cubic perovskite STO by SCAN -> average volume per atom 12 Å3/atom; vs measured: volume 11.85 Å³/atom (diffraction)
Al<sub>3</sub>GaIn<sub>2</sub>As<sub>6</sub> (C2/m, no. 12), Va<sub>In</sub><sup>×</sup>, periodic cell with 36 atoms by PBE+D4 -> DOS near E<sub>F</sub> (about ±0.4 eV) 0.369 states/eV per atom
Pd4Pt2Ge3 (Amm2) by rSCAN -> DOS near E<sub>F</sub> (about ±0.4 eV) 0.225 states/eV per atom
MgSiO3 (R32), neutral Mg vacancy, 40-atom cell by PBEsol -> total spin moment m<sub>s</sub> of the cell 2 μ_B, highest spin moment of any atom 0.304 μ_B
SnSi<sub>3</sub>CGe<sub>3</sub> (Cm, no. 8), (010) surface, t<sub>film</sub> = 3.8 Å by PBE -> ionisation energy 4.9 eV
Bi<sub>4</sub>Sb<sub>2</sub>Te<sub>9</sub>, Bi<sub>Te</sub><sup>×</sup> (next to 3 Bi) in a sheet, periodic cell with 30 atoms by r2SCAN -> distance between the outermost atomic planes 7.791 Å, mean radial shift ⟨Δr⟩ of the defect's first neighbours (negative if inward) -0.109 Å, maximum atomic displacement in the host lattice 0.162 Å
ordered PbS<sub>0.75</sub>Se<sub>0.25</sub> (P4/mmm, no. 123), P<sub>S</sub> (site 1 of 2), 1 out of 12 by PBEsol -> lattice parameter a 4.189 Å, unit cell dimension c 11.91 Å, mean distance between the dopant and its 6 nearest neighbours 2.903 Å, ΔV/V (per-atom volumes) -0.803 %
B<sub>3</sub>C<sub>6</sub>PN<sub>2</sub> (P1, no. 1) by PET-OMAD-S (machine-learned potential) -> average volume per atom 7 Å3/atom
ordered ZnS<sub>0.5</sub>Se<sub>0.5</sub> (P3m1, no. 156), (11-20) surface, t<sub>film</sub> = 7.8 Å by HSE06@PBE -> ionisation energy 6.7 eV
Ga<sub>3</sub>AsP<sub>2</sub> (Cmc2<sub>1</sub>, no. 36) by HSE06+D3(BJ) -> theoretical bandgap energy 2.0 eV
zinc-blende ZnS, (110) surface, t<sub>film</sub> = 15.4 Å by HSE06@PBE -> ionisation energy 6.9 eV; vs measured: ionisation energy 7.5 eV ((110) face, photoemission)
TiSiN2O (Cm) by PBEsol -> average distance between Ti and its 4 nearest neighbours 1.923 Å